Simulation summary

compound & symmetry & system & theory & remark & result & measured \\
\hline
RuSi2 & Fm-3m & - & PET-OMat-S (machine-learned potential) & - & atomic volume 15 Å^3/atom & - \\
YAgTe2 & P-421m & - & PET-OMAD-S (machine-learned potential) & - & E_f -0.9 eV atom⁻¹ & - \\
In2GeSiO7 & Cm & N substituting for O (site 1 of 5), 1 in 21 & DFT (r2SCAN) & - & unit-cell edge length a 6.704 angstrom; unit-cell parameter b 8.752 angstrom; unit-cell parameter c 4.842 angstrom; average nearest-neighbor distance at the doped site 1.822 angstrom; ΔV/V (per-atom volumes) 0.837 % & - \\
orthorhombic platinum silicide & - & Sb substituting for Si (SbSi), 25% Sb-doped & DFT (PBEsol) & - & unit-cell edge length a 5.953 angstrom; unit-cell parameter b 3.671 angstrom; unit-cell parameter c 5.984 angstrom; average bond length at the dopant site (8 nearest neighbors) 2.813 angstrom; ΔV/V (per-atom volumes) 9.732 % & - \\
Li2Si & R-3m & (11-20) slab, 8.6 Å thick film & DFT (LDA) & - & computed E_gap 0.0 eV & - \\
Pb8Se5S3 & - & sheet & HSE06@PBE & - & ionisation energy 4.8 eV & - \\
NbW7C8 & Fm-3m & - & DFT (PBEsol) & - & atomic volume 10 Å^3/atom & - \\
ordered MgSn0.5Si0.5N2 & Pc & - & PET-MAD-S 1.6 (machine-learned potential) & - & E_f -0.9 eV atom⁻¹ & - \\
MgSn5O6 & Pmm2 & - & r²SCAN+rVV10 & - & atomic volume 17 Å^3/atom & - \\
WPtNi & Imm2 & (100) slab, 4.1 Å thick film & DFT (PBEsol) & - & average nearest-neighbor distance 2.487 angstrom; separation of the film's two opposite outermost atomic planes 2.727 angstrom; closest atom–atom distance 2.308 angstrom & - \\
NaO3Br & P213 & - & DFT (PBEsol) & - & atomic volume 15 Å^3/atom & volume 15.09 Å³/atom (diffraction) \\
ordered In0.5Ga0.5P & P3m1 & (11-20) slab, 8.0 Å thick film & DFT (r2SCAN) & doubtful: it includes the strain energy of another functional's geometry & surface energy 0.6 J/m² & - \\
Ta2WSi6 & C222 & (001) slab, 6.6 Å thick film & PET-OMAD-S (machine-learned potential) & - & surface energy 2.2 J/m² & - \\
GaAlO3 & R-3 & (0001) slab, 17.9 Å thick film & DFT (LDA) & - & ionisation energy 7.0 eV & - \\
BaFe2Al9 & P6/mmm & Au substituting for Fe (AuFe), 16.7% Au-doped & DFT (r2SCAN) & - & unit-cell edge length a 7.977 angstrom; unit-cell parameter c 3.983 angstrom; average bond length at the dopant site (9 nearest neighbors) 2.608 angstrom; ΔV/V (per-atom volumes) 2.065 % & - \\
AlB3N3P & Cm & (010) surface, 7.0 Å film & DFT (PBEsol) & - & electron affinity (EA) 4.2 eV & - \\
cubic potassium antimonide & Fm-3m & (110) slab, 17.4 Å thick film & DFT (LDA) & - & surface energy 0.3 J/m² & - \\
Ga4TeSe3 & P3m1 & Bi substituting for Te, 1 in 4 & PBE+D3(BJ) & - & unit-cell edge length a 3.836 angstrom; unit-cell parameter c 16.20 angstrom; average bond length at the dopant site (3 nearest neighbors) 2.740 angstrom; ΔV/V (per-atom volumes) -0.197 % & - \\
GaAl2As3 & Imm2 & (010) slab, 12.2 Å thick film & DFT (LDA) & - & ionisation energy 5.3 eV & - \\
InGa2SbBi2 & P3m1 & Ge substituting for Ga (GeGa) (next to 4 Bi), 1-in-8 replacement & DFT (LDA) & - & electronic density of states near the Fermi level (within about 0.4 eV) 0.143 states/eV per atom & - \\
cobalt (Co) & - & (110)-oriented slab, about 9 Å thick, with nickel in place of the outermost cobalt & DFT (LDA) & - & computed E_gap 0.0 eV & - \\
ordered Ga0.5Al0.5P & R3m & - & DFT (PBEsol) & - & E_f -0.5 eV atom⁻¹ & - \\
VWN2 & P-6m2 & O substituting for N (O_N), 12.5% O-doped & DFT (PBE) & - & electronic density of states near the Fermi level (within about 0.4 eV) 0.545 states/eV per atom & - \\
ordered InP0.25As0.75 & Cm & - & PET-MAD-S 1.6 (machine-learned potential) & - & E_f -0.4 eV atom⁻¹ & - \\
GeSc2Se2Te2 & Imm2 & (100) slab, 8.3 Å thick film & DFT (PBE) & - & ionisation energy 4.4 eV & - \\
PtPdZn2 & Cmcm & - & DFT (PBEsol) & - & E_f -0.6 eV atom⁻¹ & - \\
Ga4AlAs5 & Imm2 & (100) surface, 6.0 Å film & HSE06@PBE & - & computed lowest direct bandgap 1.144 eV & Al0.2Ga0.8As (alloy, F-43m): band gap 1.7 eV (film, host layers of quantum well solar cell) \\
Nb2CN & Imm2 & (100) surface, 6.0 Å film & DFT (PBE) & - & electronic density of states near the Fermi level (within about 0.2 eV) 0.645 states/eV per atom & - \\
Pb2ScTaO6 & Amm2 & neutral Sc interstitial, 30-atom cell, from the pure elements & DFT (PBE) & doubtful & E_f 1.0 eV & - \\
ordered Ge0.5Si0.5O2 & P21/c & neutral vacancy on the O sublattice (VO) (next to 2 Ge and 1 Si), 36-atom cell, μi = μi(pure element) & SevenNet-l3i5 (machine-learned potential) & - & E_f 4.5 eV & - \\
Ca2Mg4AsN3 & P1 & Zn substituting for Ca (ZnCa) (5-fold site), 1-in-6 replacement & DFT (r2SCAN) & - & average bond length at the dopant site (5 nearest neighbors) 2.452 angstrom; ΔV/V (per-atom volumes) 1.216 % & - \\
Ge6SiC & P3m1 & P substituting for Ge (PGe) (site 5 of 6), 1-in-24 replacement & DFT (PBE) & - & substitution energy E_sub 0.0 eV & - \\